Computed values

As measured, LaAlO3 (R-3c) has a = 3.792 Å (pseudocubic, 298 K, pseudocubic cell) and a density of 6.51 g/cm³ (pseudocubic perovskite, single crystal, 298 K). DFT (PBEsol) predicts that rhombohedral perovskite lanthanum aluminium oxide has a unit-cell edge length a of 5.353 angstrom, a unit-cell edge length c of 13.05 angstrom, a calculated density of 6.580 g/cc, an avg. NN distance rNN of 2.016 angstrom, a min. Al–1NN distance of 1.899 angstrom and a longest Al bond length in the first coordination shell of 1.899 angstrom.
When Ta2O5 (tantite) at ambient pressure is measured, the density is 8.45 g/cm³ (calculated from X-ray cell). DFT (PBE) predicts that ditantalum pentoxide in I4/mmm, tetragonal (at 6 GPa) has a unit-cell edge length a of 5.266 angstrom, a unit-cell edge length c of 9.346 angstrom, a calculated density of 5.662 g/cc, an avg. NN distance rNN of 1.898 angstrom, a min. Ta–1NN distance of 1.868 angstrom and a longest Ta bond length in the first coordination shell of 1.920 angstrom.
In experiments on Al2SiO5 (Pnma), a = 7.675, b = 5.775, c = 7.486 Å (diffraction, on the paper's own axes) and the density is 3.2 g/cm³ (sillimanite, specific gravity). r2SCAN meta-GGA predicts that sillimanite (Al₂SiO₅) in Pnma, orthorhombic has a unit-cell edge length a of 7.670 angstrom, a b lattice parameter of 5.768 angstrom, a unit-cell edge length c of 7.497 angstrom, a calculated density of 3.245 g/cc, an avg. NN distance rNN of 1.677 angstrom and a minimum distance from Al to any other atom of 1.710 angstrom.
DFT (PBEsol) predicts that AlGe2TaO6 in P4/mmm has a unit-cell edge length a of 3.861 angstrom, a unit-cell edge length c of 7.661 angstrom, a calculated density of 6.530 g/cc, an avg. NN distance rNN of 2.011 angstrom, a min. O–1NN distance of 1.845 angstrom and a longest O bond length in the first coordination shell of 1.985 angstrom.
DFT (PBEsol) predicts that Zr3N2O3 in Cmc21 has a unit-cell edge length a of 3.954 angstrom, a b lattice parameter of 10.70 angstrom, a unit-cell edge length c of 10.73 angstrom, a calculated density of 5.118 g/cc, an avg. NN distance rNN of 2.072 angstrom and a min. O–1NN distance of 2.046 angstrom.
Experimentally, unstrained RbLaTa2O7 (P4/mmm) has a = 3.881, c = 11.121 Å (powder X-ray diffraction). r2SCAN meta-GGA predicts that rubidium lanthanum tantalate in P4/mmm, tetragonal (+3% biaxial strain in the (110) plane) has a unit-cell edge length a of 3.908 angstrom, a unit-cell edge length c of 11.58 angstrom, a calculated density of 6.562 g/cc, an avg. NN distance rNN of 2.124 angstrom, a min. Ta–1NN distance of 1.794 angstrom and a longest Ta bond length in the first coordination shell of 2.001 angstrom.
DFT (PBE) gives Cd₂SnGeO₆ in R3, rhombohedral (+0.8% biaxial strain in the (0001) plane) a unit-cell edge length a of 5.431 angstrom, a unit-cell edge length c of 15.08 angstrom, a calculated density of 6.622 g/cc, an avg. NN distance rNN of 2.028 angstrom, a min. Sn–1NN distance of 2.085 angstrom and a longest Sn bond length in the first coordination shell of 2.137 angstrom.
DFT (PBE) predicts that intermetallic TiMoAl₆ in P4/mmm, tetragonal has a unit-cell edge length a of 3.814 angstrom, a unit-cell edge length c of 8.484 angstrom, a calculated density of 4.114 g/cc, an avg. NN distance rNN of 2.697 angstrom, a min. Al–1NN distance of 2.697 angstrom and a longest Al bond length in the first coordination shell of 2.861 angstrom.
DFT-LDA gives cobalt zinc oxide (CoZnO₂) in P3m1, trigonal (remark: not the ground state) a unit-cell edge length a of 3.141 angstrom, a unit-cell edge length c of 5.141 angstrom, a calculated density of 5.909 g/cc, an avg. NN distance rNN of 1.912 angstrom, a min. Co–1NN distance of 1.898 angstrom and a longest Co bond length in the first coordination shell of 1.954 angstrom.
PBE+D3(BJ) predicts that TaNBr in P-3m1 (+3% biaxial strain in the (0001) plane) has a unit-cell edge length a of 3.304 angstrom, a unit-cell edge length c of 22.95 angstrom, a calculated density of 8.418 g/cc, an avg. NN distance rNN of 2.358 angstrom, a min. Br–1NN distance of 2.682 angstrom and a longest Br bond length in the first coordination shell of 3.304 angstrom.
r2SCAN meta-GGA gives strontium lead titanium oxide (SrPbTi₂O₆) in P4/mmm, tetragonal (+1% biaxial strain in the (001) plane) a unit-cell edge length a of 3.959 angstrom, a unit-cell edge length c of 7.793 angstrom, a calculated density of 6.614 g/cc, an avg. NN distance rNN of 2.124 angstrom, a min. Sr–1NN distance of 2.752 angstrom and a longest Sr bond length in the first coordination shell of 2.800 angstrom.
r2SCAN meta-GGA predicts that YScTaNbO₈ in P2, monoclinic (-3.6% uniaxial strain along [001]) has a unit-cell edge length a of 5.057 angstrom, a b lattice parameter of 5.709 angstrom, a unit-cell edge length c of 4.996 angstrom, a calculated density of 6.172 g/cc, an avg. NN distance rNN of 1.951 angstrom and a min. O–1NN distance of 1.869 angstrom.
Experimentally, CuI (F-43m) has a = 6.043 Å (sphalerite, 298 K) and a density of 5.63 g/cm³ (marshite). DFT (PBEsol) gives marshite (copper monoiodide) a unit-cell edge length a of 5.943 angstrom, a calculated density of 6.027 g/cc and an avg. NN distance rNN of 2.573 angstrom.
PBE+U gives Mn6O7F5 in Cm a unit-cell edge length a of 9.380 angstrom, a b lattice parameter of 6.262 angstrom, a unit-cell edge length c of 8.029 angstrom and an angle β between the conventional lattice vectors a and c of 117.8 °.
r2SCAN+D3(BJ) predicts that AlB3N2P2 in P3m1 (+1.2% biaxial strain in the (0001) plane) has a unit-cell edge length a of 2.635 angstrom, a unit-cell edge length c of 14.75 angstrom, a calculated density of 2.796 g/cc, an avg. NN distance rNN of 1.850 angstrom, a min. P–1NN distance of 2.016 angstrom and a longest P bond length in the first coordination shell of 2.049 angstrom.
In the lab, PdGe (Pnma) shows a = 5.782, b = 3.481, c = 6.259 Å (diffraction, on the paper's own axes). DFT (PBE) predicts that MnP-type palladium monogermanide has a unit-cell edge length a of 5.870 angstrom, a b lattice parameter of 3.556 angstrom, a unit-cell edge length c of 6.341 angstrom, a calculated density of 8.986 g/cc, an avg. NN distance rNN of 2.519 angstrom and a minimum distance from Pd to any other atom of 2.519 angstrom.